Within evGW0@r2SCAN, GaAl5SbAs5 (space group P3m1) (-1.5% biaxial strain parallel to (0001)) is found to have a computed smallest direct gap of 1.505 eV.

Within r2SCAN+D3(BJ), Mo2S2SeTe (space group Cm) ((100) in-plane biaxial strain of +2%, no out-of-plane cell relaxation) is found to have a computed smallest direct gap of 1.123 eV.

Within GW (G0W0@r2SCAN), ordered Sc0.6Al0.4N (space group R-3m) is found to have a computed smallest direct gap of 2.779 eV.

Within LDA, HfZr4S3Se7 (space group P3m1) is found to have a computed smallest direct gap of 0.809 eV.

SrMgSe2 (space group R-3m) ((0001) in-plane biaxial strain of +1.5%, no out-of-plane cell relaxation) was studied in PBEsol0, where its computed smallest direct gap equals 3.525 eV.

Within HSE06, AlNbO4 (space group P21/c) is found to have a computed smallest direct gap of 3.243 eV.

Within r2SCAN0+SOC, NaInGeF6 (space group P312) is found to have a computed smallest direct gap of 6.002 eV.

Mg2ZnSe2Te (space group I-4m2) (on the lattice of Cd2ZnSe2Te) was studied in HSEsol, where its computed smallest direct gap equals 2.287 eV.

Within r2SCANh, wurtzite Si0.5Ge0.5 (under 2 GPa) is found to have a computed smallest direct gap of 1.348 eV.

Within HSE06, Cs2AuCl (space group R3m) is found to have a computed smallest direct gap of 3.604 eV.

Cs3KPt2H4 (space group P-4m2) (on the lattice of KRb3Pt2H4) was studied in MGGAC, where its computed smallest direct gap equals 2.213 eV.

orthorhombic BaSi2 (space group Pnma) (-1% uniaxial strain along [010]) was studied in PBEsol+D3, where its computed smallest direct gap equals 0.908 eV. Experimentally, BaSi2 (Pnma) has a smallest direct gap of 1.39 eV (film, 500 nm, 295 K, direct absorption edge from photocurrent spectrum).

wurtzite zinc oxide (+1% axial strain in the [11-20] direction) was studied in HISS, where its computed smallest direct gap equals 3.458 eV, its energy difference ΔE with respect to the unstrained lattice equals 0.515 meV/atom and its longitudinal stress in uniaxial tension (+) or compression (−) equals 1.413 GPa. In experiments on unstrained ZnO (adamantine, P63mc), the band gap is 3.3 eV (300 K).

Within DSH, NaLiAg2HfS4 (space group P-42m) (+2% biaxial strain in the (001) plane, other dimensions held) is found to have a computed smallest direct gap of 4.807 eV.

Within r2SCAN, Ga2STe2 (space group Imm2) (under 6 GPa) is found to have a computed smallest direct gap of 1.547 eV.

Within HSE06, Pb3Sn3S4Se2 (space group P3m1) is found to have a computed smallest direct gap of 0.434 eV.